Computed values

When O3-NaScO2 in No. 166 (+3% (0001) biaxial strain, out-of-plane dimension fixed) is calculated with DFT (PBE), the calculated electronic band gap is 4.0 eV.

When cubic perovskite lithium metatantalate is calculated with DFT (r2SCAN), the calculated electronic band gap is 2.8 eV. As measured, LiTaO3 (R3c) has a band gap of 4.8 eV (powder, UV-vis diffuse reflectance).

We ran WC on rhombohedral CdZn4S4Te in No. 160 (+2% (0001) biaxial strain) and found that its calculated electronic band gap is 0.3 eV.

When rhombohedral Ti8C5 in No. 166 (+1.5% (0001) biaxial strain) is calculated with DFT (r2SCAN), the calculated electronic band gap is 0.0 eV.

We ran B3LYP on anatase titanium(IV) oxide and found that its calculated electronic band gap is 3.9 eV. As measured, it has a band gap of 3.2 eV (anatase, bulk).

We ran AM05 on tetragonal BiCuSeO in No. 129 (-1.6% axial strain in the [100] direction) and found that its calculated electronic band gap is 0.2 eV. When unstrained BiCuSeO (ZrSiCuAs type, P4/nmm) is measured, the band gap is 0.8 eV (approximate).

When rhombohedral LaBiFe2O6 in No. 146 (magnetic moments reversed on every other (0001) plane) is calculated with DFT (r2SCAN), the calculated electronic band gap is 1.7 eV. Experimentally, LaBiFe2O6 (orthorhombic perovskite, Pnma) has a band gap of 2.17 eV (ceramic, UV-Vis-NIR diffuse reflectance).

When BiSeCl in Pnma (on the lattice of BiSCl) is calculated with HSE06@PBE, the calculated electronic band gap is 1.8 eV.